crystal; symmetry; system; method; remark; result; measured
rock-salt SnTe; -; -; DFT (PBEsol); -; "density 6.575 g/cm³; mean distance to the nearest neighbour 3.145 Å; lattice constant a 6.290 Å; mean distance from the Sn site to its 6 nearest neighbours 3.145 Å"; density = 6.445 g/cm³ (cubic, 298 K), a = 6.313 Å (fcc, 298 K)
Ga₂Cu; Fm3̄m; -; DFT (PBEsol); -; "density 7.117 g/cm³; mean distance to the nearest neighbour 2.487 Å; lattice constant a 5.743 Å; mean distance from the Ga site to its 4 nearest neighbours 2.487 Å"; -
BaNbO₂S; P4/mmm; -; DFT-LDA; -; "density 5.989 g/cm³; mean distance to the nearest neighbour 2.299 Å; lattice constant a 4.120 Å; lattice constant c 4.806 Å; mean distance from the Ba site to its 12 nearest neighbours 3.081 Å"; -
TiMoN₂; P6̄m2; P6̄m2 ordering, 6% unlike pairs; DFT (PBE); -; "density 7.157 g/cm³; mean distance to the nearest neighbour 2.154 Å; lattice constant a 2.901 Å; lattice constant c 21.88 Å"; -
RuIn2; Fddd; -; r2SCAN meta-GGA; -; "density 10.01 g/cm³; mean distance to the nearest neighbour 2.789 Å; lattice constant a 5.218 Å; lattice constant b 8.856 Å; lattice constant c 9.503 Å; mean distance from the In site to its 10 nearest neighbours 2.919 Å"; -
HfZrGe₂O₈; C222; -; DFT (PBEsol); -; "density 6.074 g/cm³; mean distance to the nearest neighbour 1.930 Å; lattice constant a 5.397 Å; lattice constant b 10.19 Å; lattice constant c 5.397 Å; mean distance from the Ge site to its 6 nearest neighbours 1.928 Å"; -
ZnSnN₂; P4̄m2; -; DFT (PBE); -; "density 6.329 g/cm³; mean distance to the nearest neighbour 2.076 Å"; -
Ti₃Si₃C₅; Cm; -; DFT (PBEsol); -; "density 4.284 g/cm³; mean distance to the nearest neighbour 1.904 Å; lattice constant a 4.379 Å; lattice constant b 10.12 Å; lattice constant c 5.391 Å; β of the conventional cell 110.9 °"; -
YTaO₄; I4̄m2; -; DFT (PBE); -; "density 6.162 g/cm³; mean distance to the nearest neighbour 2.028 Å; lattice constant a 4.017 Å; lattice constant c 11.15 Å; mean distance from the Y site to its 6 nearest neighbours 2.278 Å"; YTaO4 (phase not stated): density = 7.5 g/cm³ (Nb-activated phosphor)
NaCl-type SnS; -; -; r2SCAN meta-GGA; -; "density 5.103 g/cm³; mean distance to the nearest neighbour 2.906 Å; lattice constant a 5.811 Å; mean distance from the Sn site to its 6 nearest neighbours 2.906 Å"; "a = 5.8 Å (diffraction); SnS (orthorhombic, Pnma): density = 5.2 g/cm³"
PbTiO₂Te; P4/mmm; -; r2SCAN meta-GGA; -; "density 7.418 g/cm³; mean distance to the nearest neighbour 2.361 Å; lattice constant a 4.094 Å; lattice constant c 5.537 Å; mean distance from the Te site to its 2 nearest neighbours 2.769 Å"; -
TaAl; P-6m2; -; DFT (PBE); -; "density 9.983 g/cm³; mean distance to the nearest neighbour 2.871 Å; lattice constant a 2.935 Å; lattice constant c 4.636 Å; shortest distance from Al to another atom 2.871 Å"; -
AlGaZnO₄; R3m; -; DFT (PBE); -; "density 5.021 g/cm³; mean distance to the nearest neighbour 1.946 Å; lattice constant a 3.156 Å; lattice constant c 26.01 Å; mean distance from the Al site to its 6 nearest neighbours 2.039 Å"; -
Pb₂CuZnO₄; P4/mmm; -; DFT (PBE); -; "density 7.648 g/cm³; mean distance to the nearest neighbour 2.043 Å; lattice constant a 3.861 Å; lattice constant c 8.845 Å; mean distance from the Zn site to its 2 nearest neighbours 1.770 Å"; -
CaCrF₄; I4/mcm; ferromagnetic (101) sheets with alternating magnetization; DFT (PBEsol); -; "density 3.623 g/cm³; mean distance to the nearest neighbour 2.020 Å"; -
ZrGe2SiO8; Immm; -; DFT-LDA; -; "density 5.652 g/cm³; mean distance to the nearest neighbour 1.850 Å; lattice constant a 6.207 Å; lattice constant b 6.368 Å; lattice constant c 11.67 Å"; -
HfZr₂SiO₈; Pm; -; DFT (PBEsol); -; "density 6.255 g/cm³; mean distance to the nearest neighbour 1.952 Å; lattice constant a 4.663 Å; lattice constant b 3.130 Å; lattice constant c 9.408 Å; β of the conventional cell 91.44 °"; -
Al₃AsSb₂; I4̄m2; -; DFT-LDA; -; "density 4.158 g/cm³; mean distance to the nearest neighbour 2.564 Å; lattice constant a 4.224 Å; lattice constant c 17.88 Å; mean distance from the Al site to its 4 nearest neighbours 2.586 Å"; -
AlB2-type WB₂; -; -; DFT (PBE); -; "density 12.85 g/cm³; mean distance to the nearest neighbour 1.970 Å; lattice constant a 3.021 Å; lattice constant c 3.361 Å; mean distance from the W site to its 12 nearest neighbours 2.422 Å"; "a = 3.02, c = 3.05 Å (AlB2 type); WB2 (hexagonal): density = 12.75 g/cm³"
Pb₃Ge₅; P3m1; -; DFT (PBE); -; "density 6.923 g/cm³; mean distance to the nearest neighbour 2.641 Å; lattice constant a 3.958 Å; lattice constant c 17.41 Å; mean distance from the Pb site to its 4 nearest neighbours 3.278 Å"; -
Ge₇Sn₅; R3; -; r2SCAN meta-GGA; -; "density 5.499 g/cm³; mean distance to the nearest neighbour 2.550 Å; lattice constant a 7.383 Å; lattice constant c 21.15 Å; mean distance from the Sn site to its 4 nearest neighbours 2.683 Å"; -
LuYAl₂O₆; P4/mmm; -; DFT (PBE); -; "density 6.813 g/cm³; mean distance to the nearest neighbour 1.999 Å; lattice constant a 5.225 Å; lattice constant c 3.694 Å; mean distance from the Lu site to its 12 nearest neighbours 2.606 Å"; -
WMoN₂F₂; P6̄m2; -; PBE+D3(BJ); doubtful; "density 7.936 g/cm³; lattice constant c 10.13 Å"; -
ordered In₀.₂₅Ga₀.₇₅Te; P3m1; -; PBE+D3(BJ); -; "density 5.543 g/cm³; mean distance to the nearest neighbour 2.628 Å; lattice constant a 4.130 Å; lattice constant c 16.92 Å; mean distance from the Te site to its 3 nearest neighbours 2.726 Å"; -
PbTaCSn; Pmm2; -; DFT (PBE); -; "density 8.853 g/cm³; mean distance to the nearest neighbour 2.344 Å; lattice constant a 3.273 Å; lattice constant b 3.323 Å; lattice constant c 8.949 Å; mean distance from the Pb site to its 4 nearest neighbours 3.181 Å"; -
NbMoTe₄; P6̄m2; -; rev-vdW-DF2; -; "density 7.473 g/cm³; mean distance to the nearest neighbour 2.768 Å; lattice constant a 3.604 Å; lattice constant c 13.81 Å; mean distance from the Nb site to its 6 nearest neighbours 2.793 Å"; -
Mg5ZnSe6; R3; -; DFT (PBE); -; "density 3.468 g/cm³; mean distance to the nearest neighbour 2.547 Å; lattice constant a 7.313 Å; lattice constant c 20.50 Å; mean distance from the Se site to its 4 nearest neighbours 2.578 Å"; -
ordered In₀.₂Ga₀.₈As; R3m; -; DFT-LDA; -; "density 5.508 g/cm³; mean distance to the nearest neighbour 2.443 Å; lattice constant a 4.028 Å; lattice constant c 49.45 Å; mean distance from the As site to its 4 nearest neighbours 2.470 Å"; -
ordered InP₀.₅As₀.₅; P3m1; P3m1 ordering, 12% unlike pairs; DFT (PBEsol); -; "density 5.198 g/cm³; mean distance to the nearest neighbour 2.581 Å; lattice constant a 4.222 Å; lattice constant c 27.77 Å"; -
HfWS8; P422; -; DFT (PBE); -; "density 5.321 g/cm³; mean distance to the nearest neighbour 2.275 Å; lattice constant a 5.547 Å; lattice constant c 6.276 Å; mean distance from the S site to its 5 nearest neighbours 2.628 Å"; -
Os2AgZn4Ga; R-3m; -; DFT (PBE); -; "density 11.60 g/cm³; mean distance to the nearest neighbour 2.640 Å; lattice constant a 4.358 Å; lattice constant c 21.40 Å; mean distance from the Ag site to its 8 nearest neighbours 2.651 Å"; -
YPd₄B; P6/mmm; -; DFT (PBEsol); -; "density 9.356 g/cm³; mean distance to the nearest neighbour 2.400 Å; lattice constant a 5.354 Å; lattice constant c 7.514 Å; mean distance from the Pd site to its first shell of neighbours 2.445 Å"; -